First-principles data

formula; space group; system; theory; remark; result; observed
hexagonal Hf2BTe; P6_3/mmc, #194; -; r2SCAN; -; calculated band gap 0.00 eV; -
hexagonal LuK2Te2Cl; P6_3/mmc, #194; -; DD-r2SCANH with spin-orbit coupling; -; calculated band gap 2.53 eV; -
L21 InMnAu2; -; -; r2SCAN; -; "largest atomic moment 4.26 μB; magnetisation 0.69 T; size of the spin polarisation at Fermi level 31 %; lead of parallel spins over the best other order 13 meV per magnetic atom"; -
hexagonal VTaN2; P6_3/mmc, #194; -; r2SCAN; -; "density 10.88 g/cm³; energy above competing phases 85 meV/atom; cohesive energy 6.82 eV/atom; states at Fermi level 0.29 per eV per atom"; -
BaWO4; P3121; -; PBE; -; net magnetic moment 0.00 μB per atom; -
Ni5Te2O12; R-3; -; r2SCAN+U; -; net magnetic moment 0.00 μB per atom; -
monoclinic HoKRb2F6; P2_1/c, #14; -; r2SCAN+rVV10; -; formation energy -3.63 eV per atom; -
hexagonal LuRbF4; P-6, #174; -; r2SCAN; -; net magnetic moment 0.00 μB per atom; -
tetragonal MgTb2; I4/mmm, #139; -; PBE; -; "shear modulus 19 GPa; Young's modulus 49 GPa"; -
tetragonal SnPaSb; P4/nmm, #129; -; r2SCAN+rVV10; -; "shear modulus 49 GPa; Young's modulus 124 GPa"; -
monoclinic MnBeCl4; Pc, #7; double counting: following, kelvin: 600; PBEsol+DMFT at 600 K, paramagnetic; -; "gap of the paramagnet by DMFT 5.5 eV; paramagnet's largest lasting local moment along one axis by DMFT 4.9 μB; largest instantaneous local moment along one axis by DMFT 4.87 μB"; -
cubic Nb3Sb7; Im-3m, #229; -; r2SCAN; -; "density 7.81 g/cm³; cohesive energy 3.79 eV/atom; states at Fermi level 0.893 per eV per atom"; -
orthorhombic Lu2O3 (lutetium(III) oxide); Pnma, #62; -; HSE06; -; "calculated least direct gap 5.68 eV; density 9.97 g/cm³; energy above competing phases 119 meV/atom"; "Lu2O3 (Mn2O3 type, Ia-3): density 9.423 g/cm³ (293 K, X-ray); Lu2O3 (cubic, Ia-3): band gap 5.8 eV"
monoclinic AlNi2NaO6; C2/m, #12; -; PBEsol, Reuss's bound at 300 K; -; Reuss bulk modulus at 300 K by PBEsol 46.2 GPa; -
tetragonal PdBaF4; I4/mcm, #140; -; r2SCAN+rVV10; -; volume 17.0 Å³ per atom; -
hexagonal ScFeO3; P6_3/mmc, #194; -; r2SCAN+U; -; "largest atomic moment 3.81 μB; magnetisation 0.00 T; lead of parallel spins over the best other order -216 meV per magnetic atom"; ScFeO3 (R3c): ordered moment 3.71 μB (for Fe, roughly, at 5 K)
Rb3Ag3Sb2; R-3m; -; r2SCAN+rVV10; -; net magnetic moment 0.00 μB per atom; -
monoclinic CaO6Br; Cc, #9; -; r2SCAN; the magnetic order is undecided; net magnetic moment 0.00 μB per atom; -
orthorhombic RuSrO2N; Pnma, #62; -; a learned potential, which relaxed it where DFT didn't; -; "volume, as a learned potential alone relaxes it 12.01 Å³ per atom; formation energy, as a learned potential alone relaxes it -1.306 eV per atom; energy above rivals, as a learned potential alone relaxes it 348 meV per atom"; -
Lu2Mg2Co15; P-3m1; -; r2SCAN; -; net magnetic moment 1.29 μB per atom; -
monoclinic GaInLi2S4; Pc, #7; -; r2SCAN+rVV10; -; "density 3.21 g/cm³; energy above competing phases 0 meV/atom; cohesive energy 3.81 eV/atom"; -
Tl2AgFeF6; Fm-3m; -; r2SCAN+rVV10; -; volume 15.8 Å³ per atom; -
rhombohedral Co15La2Li2; R-3m, #166; -; r2SCAN; -; "density 7.66 g/cm³; energy above competing phases 43 meV/atom; cohesive energy 4.28 eV/atom; states at Fermi level 0.77 per eV per atom"; -
orthorhombic Be3BO3F3; Cmc2_1, #36; -; DD-r2SCANH; -; calculated band gap 12.30 eV; -
tetragonal BeYC4; I4_1/amd, #141; -; r2SCAN; -; net magnetic moment 0.00 μB per atom; -
orthorhombic Sm3O4Br; Cmcm, #63; -; PBE; 4f moments left out; net magnetic moment 0.00 μB per atom; -
monoclinic GaInTe2; Cm, #8; -; r2SCAN; -; calculated band gap 0.92 eV; -
hexagonal lutetium(III) hydroxide; -; -; r2SCAN+D4; -; formation energy -2.10 eV per atom; -
tetragonal CuK2Cl2F2; I4/mmm, #139; -; r2SCAN; -; formation energy -2.08 eV per atom; -
RbCu2As4; I4/mmm; -; r2SCAN+rVV10; -; "density 5.44 g/cm³; energy above competing phases 41 meV/atom; cohesive energy 3.24 eV/atom; states at Fermi level 0.18 per eV per atom"; -
La2CoNiI; P-6m2; -; r2SCAN; -; "density 6.67 g/cm³; energy above competing phases 25 meV/atom; cohesive energy 4.37 eV/atom; states at Fermi level 0.73 per eV per atom"; -
cubic Mn2ZnTe4; Fd-3m, #227; -; r2SCAN; -; "density 5.94 g/cm³; energy above competing phases 39 meV/atom; cohesive energy 2.89 eV/atom; states at Fermi level 0.38 per eV per atom"; -